Simulation summary

## WMoN₂(112̄0) surface [P3m1], slab thickness = 4.4 Å
GGA-PBEsol results
nearest-neighbor distance averaged over all atoms: 1.955 Å
distance between the top and bottom atomic planes of the slab: 3.163 Å
shortest interatomic distance d_min: 1.916 Å

## W₉Ge₆Si₁₀Sb₂ [Cm], pair in the middle configuration
PET-MAD-S 1.6 (machine-learned potential) results
pair interaction energy E_int (negative values indicate attraction): -0.202 eV

## SrSnS3 [Pnma], In substituting for Sn, 25% In
GGA-PBEsol results
remark: doubtful
total spin moment ms of the cell: 0.467 μB
maximum spin magnetic moment on a single atom: 0.112 μB

## Sr₂TiO₄ [Fmmm], -2% biaxial strain in the (110) plane, indexed on the ordered cell
GGA-PBE results
unit cell dimension a: 5.439 Å
lattice constant b: 5.625 Å
c-axis length: 12.43 Å

## ZnCdTi₃O₈ [R3m]
MACE-MPA-0 (machine-learned potential) results
highest Γ-point phonon frequency of the simulation cell: 701.9 cm-1
alloy formation enthalpy from the R3̄m parent compounds Zn₂Ti₃O₈ and Cd₂Ti₃O₈: 16.89 meV atom⁻¹

## ScAl₃N₄(112̄0) surface [P3m1], slab thickness = 8.0 Å
GGA-PBEsol results
calculated band gap: 2.54 eV

## NiTeSe(112̄0) surface [P3m1], slab thickness = 9.2 Å
r2SCAN+rVV10 results
remark: doubtful: it includes the strain energy of another functional's geometry
surface energy per unit area: 0.85 J/m^2

## PtPd₂ [I4/mmm]
PW91 results
near-Fermi-level density of states (DOS, window half-width ≈ 0.2 eV): 2.083 states/eV per atom
Fermi-surface average of vF: 2.872 10⁵ m/s

## NaBeAs(112̄0) surface [P6₃/mmc], slab thickness = 3.8 Å
r²SCAN results
electron affinity (EA): 2.26 eV

## Ga2TeSe [P3m1], sheet, 1 layer
HSE06@PBE results
calculated band gap: 1.92 eV
observed: GaTe0.5Se0.5 (alloy, monoclinic, C2/m): band gap 1.8 eV (nanostructure, photoluminescence)

## orthorhombic BaF2 [Pnma]
GGA-PBEsol results
static relative permittivity: 12.2
observed: BaF2 (fluorite, Fm-3m): static permittivity 7.33

## Mo₃SeS₅ [Cm], freestanding sheet, 1 layer thick
PBE+D3(BJ) results
remark: doubtful
valence band maximum below the vacuum level: 5.64 eV

## VReSi₄ [C2/m]
PET-OMat-S (machine-learned potential) results
compression modulus: 208 GPa

## wurtzite AlP(112̄0) surface [P6₃mc], slab thickness = 3.9 Å
LDA results
remark: doubtful: it includes the strain energy of another functional's geometry
surface energy per unit area: 0.87 J/m^2

## TiCoNiAl [P4mm]
r²SCAN results
near-Fermi-level density of states (DOS, window half-width ≈ 0.2 eV): 0.885 states/eV per atom
Fermi-surface average of vF: 2.745 10⁵ m/s

## AlBP₂ [P3m1], Si atom occupying a B lattice site (site 3 of 3), 1/9 substitution
PET-OMat-S+D3(BJ) (machine-learned potential) results
energy of substitution: -0.30 eV

## Fe₂CoNi(100) surface [Imm2], slab thickness = 7.4 Å
GGA-PBE results
surface energy per unit area: 2.17 J/m^2

## C [Fmmm], freestanding sheet, 2L
rev-vdW-DF2 results
cleavage energy Ecl: 0.38 J/m^2

## HfZrAs₂ [P6̄m2], Sb atom occupying an As lattice site (next to 6 Zr), 1/16 substitution
GGA-PBE results
unit cell dimension a: 3.834 Å
c-axis length: 12.90 Å
⟨d⟩ from the doped site to its 6 NNs: 2.921 Å
ΔV_atom/V_atom: 1.165 %

## TiMoAl₆ [C2/m], vanadium atom occupying a Mo lattice site, 1/6 substitution
r²SCAN results
energy of substitution: 0.12 eV

## low cristobalite (SiO₂), B atom occupying a Si lattice site, dopant: B, 25%
GGA-PBEsol results
unit cell dimension a: 4.867 Å
c-axis length: 6.618 Å
⟨d⟩ from the doped site to its 4 NNs: 1.457 Å
ΔV_atom/V_atom: -12.51 %

## MgHfN2 [I-42d], (110) surface, 8.6 Å film
GGA-PBEsol results
valence band maximum below the vacuum level: 4.00 eV

## Zn₂SnGeO₆ [R3]
GGA-PBEsol results
calculated max. energy gap near EF: 1.380 eV
calculated energy separation between the highest filled and lowest empty states: 1.380 eV

## laitakarite (Bi₄Se₃), Sn atom occupying a Bi lattice site (next to 6 Se), 1/16 substitution
PBE+D3 results
calculated energy separation between the highest filled and lowest empty states: 0.000 eV